Crystal  Space group  Case  Theory  Result  observed
pyrite-type MgO₂  -  -  r²SCAN0  calculated largest spacing between adjacent energy levels near the Fermi level 7.570 eV; calculated ε(lowest unoccupied) − ε(highest occupied) 7.570 eV  MgO2 (Pa-3): optical gap 4.41 eV (nanostructure, UV-Vis absorption)
Al₆AsSb₅(100) surface  No. 5  19.3 Å thick  HSE12  calculated band-gap energy 1.43 eV  -
Ta₂InSe₂S₂  No. 8  -  DFT-r2SCAN  electronic DOS in a window of about ±0.4 eV centered on the Fermi energy 0.371 states/eV per atom  -
chalcopyrite CuAlSe2  I-42d  Tl substituting for Al, 1 in 10  DD-RSH-CAM  calculated largest spacing between adjacent energy levels near the Fermi level 2.080 eV; calculated ε(lowest unoccupied) − ε(highest occupied) 2.080 eV  undoped CuAlSe2 (I-42d): band gap 2.6 eV
CaMn2I6  P-31m  Se substituting for I, 1 in 18  r²SCAN+rVV10  substitutional energy 1.55 eV  -
CaCuPtO₄  No. 74  point defect Ag_Cu, site fraction 1/4  PBEsol+DMFT  largest persistent d-electron local moment in the paramagnet 0.964 μ_B; largest instantaneous d-electron local moment 0.989 μ_B  -
SnAt₂  No. 186  two-dimensional crystal, layer count 2  TASK  effective mass of electrons 0.23 m₀  -
Rh4InSn6  I-42m  -  r²SCAN+SOC  electronic DOS in a window of about ±0.4 eV centered on the Fermi energy 0.356 states/eV per atom  -
CdHg₅Se₂Te₄  No. 8  neutral point defect Te_Hg (site 3 of 5), cell size N_atoms = 36  DFT-PBEsol  average outward relaxation of the first-neighbor shell around the defect 0.115 Å; largest atomic shift in the host crystal 0.454 Å  -
CdHg₄Se₄Te  No. 119  -  PET-OMat-S (machine-learned potential)  heat of formation -0.27 eV per atom  -
IrRhNi₂Al₄(110) surface  No. 123  10.4 Å thick  DFT-PBEsol  electron work function 4.88 eV  -
Fe₆SiSn₂  No. 189  -  SCAN  electronic DOS in a window of about ±0.4 eV centered on the Fermi energy 0.597 states/eV per atom; DOS spin polarization near EF -54.35 %; largest local spin magnetic moment μ_spin 2.534 μ_B  -
stannite Cu₂CdSiTe₄  -  point defect Ta_Cd, doped with 20% tantalum  TASK  total magnetization of the cell 1 μ_B; largest local spin magnetic moment μ_spin 0.850 μ_B  -
SnGe₃Pb₃C₃  No. 160  -  DFT-HSE06  calculated band-gap energy 0.00 eV  -
Ni₂AgIn₂  No. 164  -  PET-OMat-S (machine-learned potential)  bulk modulus K 95 GPa  -
PbMnBr₄  No. 10  two-dimensional crystal, layer count 2  rVV10  net magnetic moment μ 0.83 μB per atom  -
Sn₃Ge₂Si  No. 25  point defect P_Si (site 1 of 2), site fraction 1/4  DFT-PBEsol  electronic DOS in a window of about ±0.4 eV centered on the Fermi energy 0.152 states/eV per atom  -
Cd₂OS  No. 62  neutral point defect V_S, 32-site supercell, all Δμ = 0 relative to the elemental phases  DFT-r2SCAN  ΔEf 2.28 eV  -
ScAuO₃  No. 65  neutral point defect V_Au (site 2 of 2), cell size N_atoms = 30  DFT-PBEsol  calculated largest spacing between adjacent energy levels near the Fermi level 0.311 eV; calculated ε(lowest unoccupied) − ε(highest occupied) 0.311 eV  -
In₂Si₂O₇  No. 12  point defect Se_In, site fraction 1/6  vdW-DF2  total magnetization of the cell 1 μ_B; largest local spin magnetic moment μ_spin 0.580 μ_B  -
ScZr₂Fe(100) surface  No. 62  9.4 Å thick  DFT-HSE06  electron work function 3.37 eV  -
InSb₃S₂Te₄  No. 1  neutral point defect V_Sb (site 2 of 3), 30-site supercell, all Δμ = 0 relative to the elemental phases  rVV10  ΔEf 1.54 eV  -
LaCoN₃  No. 12  -  PBEsol+DMFT  largest persistent d-electron local moment in the paramagnet 0.131 μ_B; largest instantaneous d-electron local moment 1.372 μ_B  -
CaZnGe(112̄0) surface  No. 194  8.5 Å thick  DFT-PBEsol  electron affinity (EA) 3.53 eV  -